Within optB86b-vdW, germanium ditelluride (#166) is found to have an atomic volume of 27.5 Å³ per atom.
Y₃Bi₂Te (#139) was studied in DFT-r2SCAN, where its atomic volume equals 30.8 Å³ per atom.
Within r2SCAN+D4, ZrSeS (#156) is found to have an atomic volume of 24.6 Å³ per atom.
Within DFT-r2SCAN, LaNi₂P₂ (#129) is found to have an atomic volume of 15.4 Å³ per atom. Measurements on LaNi2P2 (I4/mmm) find a volume of 15.47 Å³/atom (diffraction).
PaPb3 (Pm-3m) was studied in DFT-PBEsol, where its atomic volume equals 26.6 Å³ per atom.
YNbSi (P4/nmm) was studied in DFT-PBEsol, where its atomic volume equals 20.2 Å³ per atom.
scandium monosilicide (#62) was studied in DFT-r2SCAN, where its atomic volume equals 18.1 Å³ per atom.
Within DFT-r2SCAN, Ba3Zn4 (Immm) is found to have an atomic volume of 33.0 Å³ per atom.
CsTbZnO₃ (#63) was studied in DFT-r2SCAN, where its atomic volume equals 18.2 Å³ per atom.
Ga₇Te₁₀ (#155) was studied in r2SCAN+rVV10, where its atomic volume equals 31.4 Å³ per atom. When Ga7Te10 (R32) is measured, the volume is 31.10 Å³/atom (diffraction).
AgAlP₂Se₆ (#5) was studied in r2SCAN+rVV10, where its atomic volume equals 23.6 Å³ per atom.
Within HSEsol, Ti3GeO8 (P2/m) is found to have an atomic volume of 9.8 Å³ per atom.
Within r2SCAN+rVV10, Hg₂SeS (#156) is found to have an atomic volume of 27.3 Å³ per atom.
Within PBE0, potassium tetraborate (#2) is found to have an atomic volume of 12.1 Å³ per atom. As measured, it has a volume of 11.92 Å³/atom (diffraction).
Sr₃Ge₂O₇ (#139) was studied in r2SCAN+rVV10, where its atomic volume equals 12.1 Å³ per atom.
Y₄Ni₃Ge (#6) was studied in DFT-r2SCAN, where its atomic volume equals 20.9 Å³ per atom.
Within DFT-r2SCAN, Sc8As4Se3 (C2/m) is found to have an atomic volume of 21.3 Å³ per atom.
Within r2SCAN+rVV10, Hf₄PdC₃ (#166) is found to have an atomic volume of 14.0 Å³ per atom.
Within HSE06+D3, Ba₂CaC₆O₆N₆ (#148) is found to have an atomic volume of 12.1 Å³ per atom. Experiment gives it a volume of 12.32 Å³/atom (153 K, diffraction).
Within r2SCAN+rVV10, MgCdSe₂ (#115) is found to have an atomic volume of 27.1 Å³ per atom.
tantalum pentoxide (#59) was studied in r2SCANh, where its atomic volume equals 13.7 Å³ per atom. In experiments on Ta2O5 (Pmmm), the volume is 12.73 Å³/atom (diffraction).
Hf6CN2 (P-31m) was studied in DFT-r2SCAN, where its atomic volume equals 15.8 Å³ per atom.
Y₂CrSbO₇ (#74) was studied in DFT-r2SCAN, where its atomic volume equals 12.0 Å³ per atom.
Ag₂GaAlS₄ (#82) was studied in DFT-r2SCAN, where its atomic volume equals 21.4 Å³ per atom.
Cu(BrO₃)₂ (#4) was studied in r2SCAN+U, where its atomic volume equals 14.2 Å³ per atom.
Y₂Zr₃Si₄ (#92) was studied in DFT-r2SCAN, where its atomic volume equals 20.2 Å³ per atom.
chromium metaphosphate (#9) was studied in r2SCAN+U, where its atomic volume equals 12.2 Å³ per atom. Experimentally, it has a volume of 11.93 Å³/atom (diffraction).
MnFe₄SiB₂ (#140) was studied in DFT-r2SCAN, where its atomic volume equals 9.9 Å³ per atom.
Within r2SCAN+rVV10, Sb₂SeCl (#166) is found to have an atomic volume of 29.4 Å³ per atom.
Within DFT-r2SCAN, NaSc₂AsTe₂ (#166) (no spin) is found to have an atomic volume of 25.8 Å³ per atom.
Within r2SCAN+rVV10, Y₈C₃N (#166) is found to have an atomic volume of 22.3 Å³ per atom.
Within DFT-r2SCAN, Ca₄YSe₅ (#139) is found to have an atomic volume of 25.4 Å³ per atom.